DFT results

- Ba₃ZnTiWO₉ (space group P3m1, #156): r²SCANh low-frequency dielectric constant 35
- ThPd₄ (space group P4/m, #83): r²SCAN, with independent particles Im(ñ) of the film at 365 nm 2.75, optical constant n of the film at a wavelength of 365 nm 3.02
- orthorhombic copper(II) selenide, gap: HSE06, wavelength: 450, period: 100, width: 30, height: 150: Meep, on r²SCAN ER of the wire-grid polarizer (WGP) at 450 nm 8.5 dB, transmittance of the wire-grid polariser at a wavelength of 450 nm 71 %
- rhombohedral copper scandium oxide: r²SCAN high-frequency dielectric constant ε∞ (r2SCAN) 5.51
- quaternary Heusler MnCoNiSn (space group F-43m): phonons alone in PBEsol, with the spins held in order, at 300 K electronic mean free path ℓ (300 K, phonon scattering only) 15.1 nm, electron-phonon resistivity ρe-ph at T = 300 K 8.50 uOhm cm
- Zn₃InAlO₆ (space group R3m, #160): Boltzmann equation in r²SCAN Wigner coherence term as a fraction of the total lattice thermal conductivity at 300 K (r2SCAN, Boltzmann transport) 0.89 %, lattice thermal conductivity anisotropy κ_max/κ_min at 300 K (r2SCAN) 2.04, r2SCAN phonon thermal conductivity κph in the direction of poorest heat conduction at 300 K 15.01 W/(m K), mean fractional phonon linewidth ⟨Γ/ω⟩ at T = 300 K from r²SCAN 1.0 %, average lattice thermal conductivity at 300 K from the Boltzmann transport equation with r2SCAN 25.37 W/(m K)
- LiTiSe₂ (space group P3̄m1, #164): LDA volume 17 A^3/atom
- Nb₂CP (space group P6₃/mmc, #194): r²SCAN, from the optical spectrum Drude plasma energy ħω_p 5.13 eV
- Ca₃In₂O₆ (space group Pmc2₁, #26): r²SCAN volume 13 A^3/atom
- Cd₂ZnS₃ (space group Imm2, #44): r²SCAN+rVV10 shear modulus 21 GPa, Young's modulus 57 GPa
- LaB2O4Cl (space group P-1), (001) surface: r²SCAN+rVV10 γ_surf 0.4 J/m^2
- Ti3BiTe (space group P4/nmm), (001) surface: r²SCAN vacuum work function 4.2 eV
- Al₂MoO₆ (space group P4₂/mnm, #136): HSE06, of the electrons alone, at long wavelengths double refraction 0.124, refraction index 2.177
- indium titanate (In₂TiO₅) (space group Pnma, #62): HSE high-frequency dielectric constant ε∞ 4.57, wavenumber of the lowest optical phonon at the Γ point 72 cm⁻¹, max. Gamma-point phonon frequency (incl. LO/TO splitting) 856 cm⁻¹
- YMgAl (space group P6̄2m, #189): r²SCAN lowest principal value of ρe-ph at 300 K from r2SCAN with any correction for spin-orbit interaction 20.62 uOhm cm
- (310)-oriented GaTi₃N₄ surface (space group Pm3̄m, #221): r²SCAN γ_surf 1.3 J/m^2
- (022̄1)-oriented VCo₂Ni surface (space group R3̄m, #166): GGA-PBEsol vacuum work function 4.8 eV
- CaHgO₂ (space group R3̄m, #166): r²SCAN phonon thermal conductivity κph in the direction where it is highest, from the Boltzmann equation with r2SCAN at 300 K 21.53 W/(m K), lattice thermal conductivity enhancement on isotopic purification at 300 K (r2SCAN) 1.6 %
- Ga4GeS4 (space group Pa-3): HSE highest Γ-point phonon frequency without LO–TO splitting (HSE06) 375 cm⁻¹, HSE06 Raman efficiency of the most intense line between 150 and 450 cm⁻¹ 1012.4 10⁻⁹ per cm and steradian, sum of HSE06 scattering efficiencies of all Raman peaks from 150 to 450 cm⁻¹ excluding longitudinal optical phonons 2845.4 10⁻⁹ per cm and steradian, area of the dominant Raman band in the 150–450 cm⁻¹ window normalised to the whole-spectrum area, from the HSE06 hybrid functional 18 %, HSE06 frequency of the most intense Raman mode in the 150–450 cm⁻¹ range 184 cm⁻¹
- PbGd2Se4 (space group P2/m): r²SCAN highest magnetic moment on any atom 6.99 Bohr magnetons, μ_0M_s 0.00 T, FM stabilisation energy against the most favourable competing order -2 meV per magnetic atom
- GaAl₃N₄ (space group Pmn2₁, #31): G0W0 with spin-orbit coupling calculated band-gap energy 5.6 eV; vs observed: GaAl3N4 (alloy, P63mc): band gap 5.2 eV (film, doped, 295 K, photoluminescence)
- Ca₆Pt₅ (space group Immm, #71): r²SCAN calculated band-gap energy 0.0 eV
- CaRhCu (space group Pnma, #62): r²SCAN shear modulus 28 GPa, Young's modulus 75 GPa
- TlWSbO6 (space group Ima2): HSE calculated minimum direct band gap 4.40 eV
- Gd₂ZrO₅ (space group Cmcm, #63): r²SCAN, with HSE06's ε∞ low-frequency dielectric constant 13
- hafnium(IV) sulfate (Hf(SO₄)₂) (space group Pnma, #62): r²SCAN+rVV10 crystal density 4.90 g/cm^3, E_hull (compound itself excluded from the hull) -129 meV atom⁻¹, cohesive energy Ec 5.35 eV/atom
- (101̄4)-oriented Ta₄C₂N surface (space group R3̄m, #166): r²SCAN vacuum work function 3.5 eV
- Y₂NiZnSi₂ (space group P6̄m2, #187): r²SCAN formation energy -0.8 eV/atom
- Zr₄C₂O (space group C2/m, #12): r²SCAN shear modulus 108 GPa, Young's modulus 268 GPa
- LiBaGe₂ (space group Pnma, #62): r²SCAN calculated band-gap energy 0.0 eV
- Mg2HgCdSe4 (space group I-42m): G0W0 with spin-orbit coupling calculated band-gap energy 2.3 eV
- AgHg2AlTe4 (space group I-42m), temperature: 300: GGA-PBEsol PBEsol phonon thermal conductivity in the c direction at 300 K from the Boltzmann transport equation 0.93 W/(m K)